DFT results

r2SCAN run on NiWMoAl [#216] finished: shear modulus (Hill average) = 62.14 GPa, Young's modulus (Hill average) = 170.4 GPa, elastic constant C11 = 264.3 GPa, elastic constant C12 = 198.0 GPa, elastic constant C44 = 94.52 GPa, Poisson's ratio (Hill average) = 0.371
EAM (force field) run on Pb [Fm-3m] finished: shear modulus (Hill average) = 4.95 GPa, Young's modulus (Hill average) = 14.36 GPa, elastic constant C11 = 53.50 GPa, elastic constant C12 = 48.02 GPa, elastic constant C44 = 7.34 GPa, Poisson's ratio (Hill average) = 0.452 [observed: shear modulus = 5.59 GPa (fcc), Young's modulus = 15.7 GPa (polycrystal, rolled), C11 = 50 GPa (298 K, rounded, listed as longitudinal stiffness), C12 = 42.31 GPa (fcc, single crystal, 296 K), C44 = 14.9 GPa (single crystal, 300 K), Poisson's ratio = 0.44 (fcc)]
PET-OMAD-S (machine-learned potential) run on NbMo [#221] finished: shear modulus (Hill average) = 56.79 GPa, Young's modulus (Hill average) = 155.7 GPa, Poisson's ratio (Hill average) = 0.371, longitudinal speed of sound in a polycrystal = 5.365 km/s, transverse speed of sound in a polycrystal = 2.429 km/s, elastic Debye temperature = 321.6 K [observed: Nb0.5Mo0.5 (alloy, bcc, Im-3m): Debye temperature = 380 K (calorimetric)]
PBEsol run on CdHgSe2 [#160] finished: shear modulus (Hill average) = 14.59 GPa, Young's modulus (Hill average) = 40.01 GPa, elastic constant C11 = 76.89 GPa, elastic constant C12 = 42.37 GPa, elastic constant C13 = 36.99 GPa, elastic constant C33 = 80.16 GPa
PET-OMAD-S (machine-learned potential) run on MgHg2S3 [#119] finished: shear modulus (Hill average) = 15.51 GPa, Young's modulus (Hill average) = 42.68 GPa, elastic constant C11 = 84.99 GPa, elastic constant C12 = 37.83 GPa, elastic constant C13 = 51.54 GPa, elastic constant C33 = 64.33 GPa
PBEsol run on antifluorite Na2S [#225], at 1.5 GPa finished: shear modulus (Hill average) = 19.29 GPa, Young's modulus (Hill average) = 49.06 GPa, elastic constant C11 = 61.83 GPa, elastic constant C12 = 22.76 GPa, elastic constant C44 = 19.13 GPa [observed: Na2S (antifluorite, Fm-3m) at ambient pressure: C11 = 81.4 GPa, C12 = 33.4 GPa, C44 = 21.3 GPa]
PBEsol run on BeZnSeTe [#156], -0.5% biaxial strain in the (0001) plane finished: shear modulus (Hill average) = 34.13 GPa, Young's modulus (Hill average) = 87.18 GPa, elastic constant C11 = 114.0 GPa, elastic constant C12 = 44.26 GPa, elastic constant C13 = 32.53 GPa
PBEsol run on rock-salt CaTe, +2% biaxial strain in the (001) plane finished: shear modulus (Hill average) = 23.66 GPa, Young's modulus (Hill average) = 57.98 GPa, energy relative to the unstrained cell = 7.424 meV/atom, mean in-plane stress, positive in tension = 1.829 GPa, Poisson's ratio (Hill average) = 0.225